DFT results

| Compound | Symmetry | Method | Calculated energy gap [eV] | lab value |
|---|---|---|---|---|
| AsF$_5$ | P6$_3$/mmc | HSE06 hybrid DFT | 7.65 | - |
| Cs$_2$ReF$_6$ | P$\bar{3}$m1 | r2SCAN meta-GGA | 2.69 | - |
| WC-type NbN | - | r2SCAN meta-GGA | 0.00 | NbN (Fm-3m): band gap = 0 eV (a metal, no gap) |
| scheelite-type LuVO$_4$ | I4$_1$/a | DD-r2SCANH with spin-orbit coupling | 4.81 | LuVO4 (I41/amd): band gap = 3.79 eV (normal-incidence reflectance maximum) |
| Li$_2$BeO$_2$ | Pmma | r2SCAN meta-GGA | 6.10 | - |
| Ni$_4$AgZn$_4$Al | P4/mmm | HSE06 hybrid DFT | 0.00 | - |
| CaB$_2$O$_4$ | P2$_1$/c | HSE06 hybrid DFT | 8.49 | - |
| BaTi$_{18}$N$_{18}$ | P4/mmm | r2SCAN meta-GGA | 0.00 | - |